Simulation summary

At the DFT-PBEsol level, AgNaF2 (C2/m, #12) shows a computed minimum direct band gap of 3.128 eV.
At the PBEsol+SOC level, Fe3MnGd4Si4 (I-42m, #121) shows a density of states within about 0.4 eV of the Fermi energy of 0.999 states/eV per atom, a highest spin magnetic moment among all atomic sites of 6.817 μB and a maximum on-site orbital magnetic moment (absolute value) of 0.030 μB.
According to DFT-HSE06, a sheet of GeBiGaTe4 (C2/m) (1 layer) has a work function of 5.1 eV.
At the DFT-PBEsol level, Ca_Fe^{×} in double perovskite OsFeCa2O6 (calculated in a cell of 40 atoms) (remark: doubtful: the moment doesn't fit the electron count, so bands are partly filled on this k-mesh) shows a M_tot per cell of 12.89 μB and a highest spin magnetic moment among all atomic sites of 3.604 μB.
According to DFT-HSE06, the (100) facet of PbMgS2 (C2/m, #12) (slab thickness = 5.6 Å) has an EA of 2.6 eV.
At the HSE12s level, the (100) surface of ScFeSi (P4/nmm) (9.7 Å film) shows a computed energy band gap of 0.0 eV.
At the DFT-r2SCAN level, the (110) facet of ZnMoO4 (zinc molybdate) (P2/c, #13) (slab thickness = 3.6 Å) shows an EA of 4.2 eV.
At the DFT-PBEsol level, P substituting for Se (site 2 of 2) in MgZnSe2 (Pmc21) (1 in 16) shows a M_tot per cell of 0.933 μB and a highest spin magnetic moment among all atomic sites of 0.295 μB.
According to PET-OMat-S (machine-learned potential), a neutral Cs vacancy in Cs2KRhCl6 (Fm-3m) (40-atom cell, from the pure elements) has a defect formation enthalpy ΔHf of 3.9 eV.
At the DFT-HSE06 level, V_Cd^{×} (site 1 of 3) in Cd5Se3Te2 (I-4m2, #119) (calculated in a cell of 30 atoms) shows a computed largest gap near EF of 1.585 eV and a computed gap between the highest occupied and lowest unoccupied levels of 1.585 eV. In experiments on CdSe0.6Te0.4 (hexagonal, P63mc), the band gap is 1.55 eV (film, optical absorption).
According to DFT (LDA), Ga2SSe2 (Cm, #8) has a CBM effective mass of 0.15 m_e.
At the optPBE-vdW level, Al_Zn (next to 1 W, 5 Zn and 8 Zr) in Zn3WZr4 (P4/mmm, #123) (sublattice concentration 1/12) (remark: doubtful: it includes the strain energy of another functional's geometry) shows an energy of substitution of -0.4 eV.
At the DFT-PBEsol level, the (010) facet of MnAg3F7 (Cm, #8) (slab thickness = 3.5 Å) shows an ionization energy of 6.4 eV.
At the DFT-PBEsol level, a neutral Au vacancy in BaCaAu2As2 (P-3m1) (24-atom cell, from the pure elements) (remark: doubtful) shows a defect formation enthalpy ΔHf of 0.9 eV.
At the r²SCAN+D3(BJ)-ATM level, AlInTe3 (Cmc21, #36) shows an orientationally averaged effective hole mass (harmonic average) of 0.684 m_e.
According to DFT-r2SCAN, Au_Cu in SnCuTi2 (P4/mmm, #123) (sublattice concentration 1/8) has an energy of substitution of -0.6 eV.
At the vdW-DF3-opt2 level, Sn_Ge (site 1 of 2) in Rh2MgSrGe2 (P4mm, #99) (sublattice concentration 1/8) shows a density of states within about 0.4 eV of the Fermi energy of 0.420 states/eV per atom.
According to HSE06+D3(BJ), an ultrathin sheet of HfTe2 (hafnium ditelluride) (R-3m, #166) (3-layer) has a density of states within about 0.2 eV of the Fermi energy of 0.096 states/eV per atom.
According to DFT-r2SCAN, the (11-20) surface of InAl3P3Sb (R3m) (4.1 Å film) has an E_surf of 0.6 J m⁻².
According to DFT-r2SCAN, the (010) surface of HfPdSi (P21/m) (3.9 Å film) has an EA of 4.3 eV.
At the BEEF-vdW level, Rh2PtS4 (I41/amd, #141) shows a density of states within about 0.4 eV of the Fermi energy of 0.532 states/eV per atom.
According to DFT-r2SCAN, P_S (site 1 of 3) in In2S3 (indium sulfide) (P-1, #2) (sublattice concentration 1/18) has a highest spin magnetic moment among all atomic sites of 0.251 μB.
According to DFT (LDA), W_Hf (site 1 of 4) in NbHf4TiC6 (P3m1, #156) (sublattice concentration 1/16) has a density of states within about 0.4 eV of the Fermi energy of 0.226 states/eV per atom.
At the r²SCAN+rVV10 level, Zn_Ag (next to 12 Ag) in Cu2Ag3 (P4/mmm, #123) (sublattice concentration 1/24) (remark: doubtful) shows an energy of substitution of -0.1 eV.
According to BEEF-vdW, a neutral At vacancy (7-fold site) in BaH2At (Cm) (32-atom cell) has a M_tot per cell of 1 μB and a highest spin magnetic moment among all atomic sites of 0.019 μB.
According to MACE-MPA-0+D3(BJ) (machine-learned potential), Cu2Sb2SeSTe2 (P2/m, #10) has a VRH shear modulus G of 11.92 GPa, an aggregate Young's modulus Y (VRH) of 32.75 GPa, a max. Γ phonon freq. (computed cell) of 215.5 1/cm, an energy of mixing ΔE_mix (reference states: CuSbSeTe and CuSbSTe, both in space group R-3m) of -1.865 meV per atom and a Poisson's ratio νH in the Hill approximation of 0.373.
According to HISS+SOC, the (11-20) surface of LaAlSi2 (P-3m1) (4.2 Å film) has a computed energy band gap of 0.0 eV.
At the DFT-r2SCAN level, Ge substituting for Al (site 1 of 7) in GaAl7P7As (Cm) (1 in 14) shows a cell parameter a of 25.47 Å, a lattice constant b of 3.896 Å, a lattice parameter c of 6.741 Å, an average bond length at the dopant site (4 nearest neighbors) of 2.423 Å and a change in average atomic volume of 0.117 %.
According to HSE06+D3(BJ), I_Se (next to 3 Hf) in ZrHf2S4Se2 (P3m1, #156) (sublattice concentration 1/8) (remark: doubtful) has a M_tot per cell of 0.499 μB and a highest spin magnetic moment among all atomic sites of 0.046 μB.
At the PET-MAD-S 1.6 (machine-learned potential) level, CdZn2S2Se (Cmc21, #36) shows an enthalpy of formation of -0.9 eV/atom.
According to DFT-r2SCAN, Ir2Ba (P4332, #212) has a density of states within about 0.4 eV of the Fermi energy of 0.596 states/eV per atom.
At the MACE-MPA-0 (machine-learned potential) level, the (110) surface of WSnS3Se (Imm2) (10.2 Å film) shows an E_surf of 0.3 J m⁻².